DFT results

At the hybrid DFT (HSE06) level, HfO2 in P4_2/nmc shows a theoretical band gap of 6.30 eV. Measurements on HfO2 (P21/c) find a band gap of 5.9 eV.

According to PET-OMat-S+D3(BJ) (machine-learned potential), ordered ZnTe0.75Se0.25 in P-43m has a volume of 26.8 Å³ per atom.

According to DFT (r2SCAN), GeC3O8 in C2 has a hole mass (harmonic mean over directions) of 2.090 m_e.

According to DFT (PBE), Sc5Y2N7 in R-3m (at the lattice parameters of Sc5In2N7) has a theoretical band gap of 0.00 eV.

At the PW91 level, a sheet of CuC2N2Se2 (remark: doubtful: it includes the strain energy of another functional's geometry) shows an energy of formation of 0.36 eV per atom.

According to PBE+D3(BJ), NbWS4 in P-6m2 (+3% (0001) biaxial strain) has a density of states within about 0.2 eV of the Fermi level of 0.462 states/eV per atom, an energy relative to the unstrained cell of 25.40 meV/atom and a mean in-plane stress, positive in tension of 7.385 GPa.

According to PBE0@PBE, Na2Pb2Cl3I3 in P-4m2 (at 2 GPa) has a theoretical band gap of 2.89 eV.

According to DFT (r2SCAN), RuPt in P-6m2 (-3% biaxial strain in the (11-20) plane) has a strain normal to the (11-20) plane of 4.284 %.

According to PET-OMAD-S (machine-learned potential), K2SnTe3 in Cmce (-1.5% biaxial strain in the (010) plane) has a volume of 34.2 Å³ per atom. In experiments on unstrained K2SnTe3 (Cmce), the volume is 36.01 Å³/atom (170 K, diffraction).

At the rigid-ion Morse (force field) level, double perovskite Ca2TiSiO6 (+3% (001) biaxial strain) shows a volume of 10.8 Å³ per atom. Measurements on unstrained Ca2TiSiO6 (Fm-3m) find a volume of 10.17 Å³/atom (diffraction).

According to DFT (PBEsol), HfTa5C6 in P-3m1 (under uniaxial strain of +2.4% in the [0001] direction) has a mean transverse strain of -0.604 %.

At the DFT (PBEsol) level, Li2CaGeO4 in I-42m (-1.5% biaxial strain in the (001) plane) (remark: doubtful) shows a hole mass (harmonic mean over directions) of 3.323 m_e.

According to PBE+U, Li2BiNbO6 in R3 has a mean electron mass of 0.77 electron masses.

According to PBE+D3(BJ), TiTaTe4 in P-3m1 (-3% uniaxial strain along [11-20]) has a mean transverse strain of 0.842 %.

According to DFT (PBE), Ti3Co2Si3 in P63/mcm has a volume of 13.2 Å³ per atom.

According to DFT (PBEsol), TiSi2GeO8 in P-1 (on the lattice of SnSi2GeO8) has a theoretical band gap of 1.54 eV.

At the DFT (r2SCAN) level, ScInGa2O6 in R3 shows a theoretical band gap of 3.16 eV.

According to DFT (LDA), a sheet of Al4TeSe2S (+6% biaxial strain in its plane) has a mean distance to the nearest neighbour of 2.472 Å, a height between the outermost atoms of 4.891 Å, a shortest distance from Te to its first shell of neighbours of 2.670 Å and a longest distance from Te to its first shell of neighbours of 2.708 Å.

At the r2SCAN+rVV10 level, WMoSSe3 in P3m1 shows a theoretical band gap of 0.80 eV.

According to GFN1-xTB (tight binding), wurtzite InAs in P63mc (-1% uniaxial strain along [1-100]) has a lowest optical phonon at the zone centre (negative if imaginary) of 12.29 cm⁻¹.

According to PBE+D3(BJ), AlBNP in P-6m2 has an energy of formation of -0.42 eV per atom.

At the DFT (PBEsol) level, HfZrO4 in P-4m2 (+1.6% uniaxial strain along [001]) shows a volume of 11.1 Å³ per atom.

According to DFT (PBEsol), ZrSiC2 in P3m1 (P3m1 order with 12% unlike pairs) has an energy of formation of -0.07 eV per atom.

At the DFT (PBE) level, ordered Ga0.25Sc0.75N in Pm shows a mean distance from the Sc site to its 4 nearest neighbours of 2.151 Å.

According to DFT (LDA), a freestanding sheet of ordered Sn0.5Ge0.5Se (-1% uniaxial strain along the shortest lattice vector) (remark: doubtful: the k-points may have missed a band edge, or a crossing of bands) has a theoretical band gap of 0.92 eV.

According to DFT (PBE), PdO2 in P4_2/mnm (under 8 GPa pressure) has a change in volume of -3.929 %.

According to DFT (PBEsol), InGaNAs in Pm (+0.5% uniaxial strain along [010]) has a longest distance from Ga to its first shell of neighbours of 2.140 Å and a mean transverse strain of -0.128 %.

At the GW (G0W0@PBEsol) level, 4H-SiC (+2.25% (0001) biaxial strain) shows a theoretical smallest direct gap of 4.272 eV. As measured, unstrained SiC (cubic, F-43m) has a smallest direct gap of 6.0 eV (300 K).

According to CHGNet 0.3.0+D3(BJ) (machine-learned potential), NiBr2 in R-3m (+1.6% biaxial strain in the (0001) plane) has an energy relative to the unstrained cell of 2.006 meV/atom and a mean in-plane stress, positive in tension of 0.851 GPa.

At the PBE+D3(BJ) level, ordered Sb2S1.5Te1.5 in P2/m shows a mean distance from the Sb site to its 6 nearest neighbours of 2.929 Å.

According to PET-OMAD-S (machine-learned potential), Cd2MgSe3 in I-4m2 has a volume of 27.5 Å³ per atom.

According to DFT (r2SCAN), Ti2SnMoS8 in C2/m has a theoretical band gap of 0.00 eV.